At the LDA level, the (010) surface of Si2CGe (space group Cm) (6.9 Å film) shows an electron affinity (EA) of 4.75 eV.

According to PBE+D3(BJ), a sheet of Janus SnSSe (space group P3m1) (3 layers) (remark: doubtful) has an electron affinity (EA) of 5.72 eV.

At the LDA level, a sheet of Bi4Sb2Te9 shows an electron affinity (EA) of 4.77 eV.

At the GGA-PBEsol level, a sheet of In3Ga3Se4S2 (remark: doubtful) shows an electron affinity (EA) of 4.21 eV.

According to r2SCAN+D3(BJ), 2H-AlP(11-20) (9.7-Å-thick slab) has an electron affinity (EA) of 3.84 eV.

At the r²SCAN level, the (110) surface of vacancy-ordered double perovskite Cs2SnCl6 (space group Fm-3m) (11.0 Å film) shows an electron affinity (EA) of 4.22 eV.

According to r²SCAN, a sheet of ScSbSe2Te (space group R3m) (thickness 1 layer) (remark: doubtful) has an electron affinity (EA) of 5.09 eV.

At the r2SCAN+rVV10 level, a sheet of Bi3SbTe6 (space group Pm) (2L) (remark: doubtful) shows an electron affinity (EA) of 4.36 eV.

At the r2SCAN+D4 level, a sheet of ordered In0.5Ga0.5Se (space group R3m) (thickness 1 layer) (remark: doubtful) shows an electron affinity (EA) of 4.28 eV.

According to PBEsol+D3, a sheet of monoclinic InSe (space group C2/m) (1 layer) has an electron affinity (EA) of 3.78 eV. Experimentally, InSe (layered, R3m) has an electron affinity of 4.45 eV (few layers).

At the GGA-PBEsol level, a sheet of SnPtSe4 shows an electron affinity (EA) of 4.66 eV.

According to HSEsol, In3PSb2(010) (space group Imm2) (20.1-Å-thick slab) has an electron affinity (EA) of 4.19 eV.

According to r²SCAN, the (110) surface of pyrite-type NiS2 (space group Pa-3) (3.9 Å film) has an electron affinity (EA) of 5.39 eV.

According to HSE06, a sheet of CrPS4 (space group C2/m) (2L) has an electron affinity (EA) of 4.53 eV.

At the GGA-PBEsol level, wurtzite CdTe(11-20) (space group P63mc) (6.9-Å-thick slab) shows an electron affinity (EA) of 3.63 eV. As measured, CdTe (F-43m) has an electron affinity of 4.28 eV.

According to HSE06, β-Sn3N4(0001) (space group P63/m) (3.4-Å-thick slab) has an electron affinity (EA) of 4.56 eV.

According to LDA, ordered LiTa0.5Nb0.5O3(010) (space group Amm2) (10.0-Å-thick slab) has an electron affinity (EA) of 4.96 eV.

According to LDA, ordered Sn0.5Ge0.5(110) (space group F-43m) (d_slab = 6.5 Å, hydrogen termination) has an electron affinity (EA) of 3.93 eV.

At the GGA-PBEsol level, BC8 C(001) (d_slab = 4.5 Å, hydrogen termination) shows an electron affinity (EA) of 1.10 eV.

At the RPBE level, a (11-20) film of ordered Ga0.5Al0.5N (approximately 8 Å thick, with Sc on the outermost Ga sites) shows an electron affinity (EA) of 1.94 eV.

According to RPBE+D3, a sheet of 4H-PbI2 (3L) has an electron affinity (EA) of 3.64 eV.

According to r²SCAN, a sheet of PbSnS2 (remark: doubtful) has an electron affinity (EA) of 2.28 eV.

According to PW91, a sheet of HfSSe (space group P3m1) (4L) (remark: doubtful) has an electron affinity (EA) of 5.12 eV.

At the GGA-PBE level, the (001) surface of diamond cubic Si (space group Fd-3m) (12.3 Å film, hydrogen-capped) shows an electron affinity (EA) of 3.87 eV.